[MEAM (force field)] MnNiCo2 in P4mm (remark: without LO-TO splitting): highest phonon wavenumber at q = 0 (without LO–TO splitting) = 294 1/cm
[PBEsol] Ag12Sn3Sb in Pmm2, uniaxially strained by -4.5% along [100], zero transverse strain: average DOS within approximately ±0.4 eV of the Fermi level = 0.239 states/eV per atom, total energy per atom referenced to zero strain = 20.10 meV/atom, σ (uniaxial, tension positive) = -8.363 GPa
[r2SCAN] Sr2HfNbO6 in P4/mmm, P = 3 GPa: volumetric change = -1.591 %
[PET-OMat-S (machine-learned potential)] MnCoB2 in Pmn2_1 (remark: without LO-TO splitting): highest phonon wavenumber at q = 0 (without LO–TO splitting) = 728 1/cm
[PBE] Sn2ZrTiO4S2 in I4mm (remark: doubtful: it includes the strain energy of another functional's geometry): E_f = -1.88 eV/atom
[PBEsol] Sc2GaAlS6 in R3: elastic modulus C13 = 59.00 GPa, elastic modulus C33 = 121.3 GPa, elastic modulus C44 = 23.69 GPa, VRH Poisson's ratio = 0.358, longitudinal acoustic velocity (polycrystalline average) = 6.112 km s⁻¹, S-wave velocity of the polycrystalline material = 2.873 km s⁻¹
[HSE03] Ba2SnTiO6 in P4mm, +1.5% [001]/[100] shear strain: computed direct band gap = 4.350 eV
[PBEsol] LiBaAs in P-6m2, +1.2% biaxial strain in the (0001) plane: softest optical mode frequency at q = 0 (negative if unstable) = 74.80 1/cm
[r2SCAN] RuRhCo2 in P4/mmm: average DOS within approximately ±0.2 eV of the Fermi level = 1.281 states/eV per atom, mean carrier speed at the Fermi energy = 3.180 10⁵ m/s, spin polarization near EF = 1.13 %, max. atomic spin moment ms = 1.821 μB
[revPBE] KSnAs in P6_3/mmc (remark: doubtful): average DOS within approximately ±0.2 eV of the Fermi level = 0.525 states/eV per atom
[PBEsol] MnCoNi2 in Pmmm, (010) in-plane biaxial strain of +1%: lattice constant a = 2.486 angstrom, lattice parameter b = 3.468 angstrom, lattice parameter c = 4.989 angstrom, volumetric mass density = 8.929 g cm⁻³, mean NN distance = 2.453 angstrom, minimum first-shell coordination distance d_min of Ni = 2.435 angstrom
[PET-OMat-S (machine-learned potential)] Li3Fe3NbO8 in R-3m, +0.75% [0001] uniaxial strain: cell volume per atom = 10.7 Å³ per atom
[r2SCAN] Tl3GeF7 in P4/mbm, (001) in-plane biaxial strain of -0.8%: cell volume per atom = 16.9 Å³ per atom
[MACE-MPA-0 (machine-learned potential)] B2NP in P-4m2 (remark: doubtful: it relaxed to a cell whose proportions differ from the given one's by over 8%): VRH shear modulus G = 89.40 GPa, VRH Young's modulus = 227.5 GPa, elastic modulus C11 = 241.7 GPa, elastic modulus C12 = 58.39 GPa, elastic modulus C13 = 177.4 GPa, elastic modulus C33 = 376.3 GPa
[PBE+D3(BJ)] ZrSnS4 in P-3m1, on the lattice of TiSnS4: elastic modulus C33 = 63.68 GPa, elastic modulus C44 = 15.01 GPa
[LDA] YAl5N6 in P3m1, (11-20) in-plane biaxial strain of +4.5% (remark: doubtful): reciprocal of the direction-averaged inverse hole effective mass = 0.832 mₑ
[r2SCAN] TaTi2C2Si in P-6m2, +1.6% uniaxial strain along [11-20], other dimensions held: computed bandgap = 0.00 eV
[PBE] Li2F in P-3m1: cell volume per atom = 12.3 Å³ per atom
[PBEsol] FePtPd2 in F-43m: volumetric mass density = 13.43 g cm⁻³, mean NN distance = 2.651 angstrom, lattice constant a = 6.121 angstrom, mean distance between the palladium site and the 8 closest atoms = 2.651 angstrom
[HSE06@PBE] Na3CaYSe4 in P-43m: computed bandgap = 3.32 eV
[PW91] Mg2Zn in R32 (remark: doubtful: it includes the strain energy of another functional's geometry): E − E(P-6m2) = -2.46 meV/atom
[PBE] Mo2SSe3, two-dimensional crystal (remark: doubtful): VBM depth below vacuum = 5.26 eV
[WC] 2H-CuGaO2 in P63/mmc, -1.5% biaxial strain in the (0001) plane, other dimensions held: total energy per atom referenced to zero strain = 5.068 meV/atom, half-trace of the in-plane stress tensor (compression negative) = -5.250 GPa
[MACE-MPA-0 (machine-learned potential)] Ag2Te in Cmce: E − E(P21/c) = 36.15 meV/atom
[PBEsol] thortveitite-type Mg2As2O7 in C2/m, -2% biaxial strain in the (001) plane: total energy per atom referenced to zero strain = 4.086 meV/atom, half-trace of the in-plane stress tensor (compression negative) = -2.770 GPa
[PBE] Y3TlZnP4 in P-43m: lattice constant a = 6.488 angstrom, volumetric mass density = 4.015 g cm⁻³, mean NN distance = 2.640 angstrom, minimum first-shell coordination distance d_min of Zn = 2.495 angstrom, largest Zn–ligand distance in the first coordination shell = 2.495 angstrom
[LDA] CaHgSnSe3 in P-6, on the lattice of CaHgGeSe3 (remark: doubtful: the gap is so narrow that the bands may be inverted): reciprocal of the direction-averaged inverse hole effective mass = 0.650 mₑ
[PBE] LiHgP in F-43m, (111) in-plane biaxial strain of +3%, no out-of-plane cell relaxation: total energy per atom referenced to zero strain = 12.58 meV/atom, half-trace of the in-plane stress tensor (compression negative) = 3.262 GPa
[Stillinger-Weber (force field)] Hg4STe3 in Pmm2: VRH shear modulus G = 15.09 GPa, VRH Young's modulus = 40.92 GPa, VRH Poisson's ratio = 0.356, longitudinal acoustic velocity (polycrystalline average) = 2.889 km s⁻¹, S-wave velocity of the polycrystalline material = 1.366 km s⁻¹, θD from elastic constants = 145.3 K
[PBE] Cd7S2Se5 in Immm, ordered, space group Immm, 29% unlike pairs: E_f = -0.48 eV/atom
[LDA] SrCd2Sb2 in P-3m1: cell volume per atom = 28.2 Å³ per atom [experiment: volume = 30.04 Å³/atom (diffraction)]
[PBE] Ti4Co7Al6 in Im-3m (remark: doubtful): spin polarization near EF = -24.81 %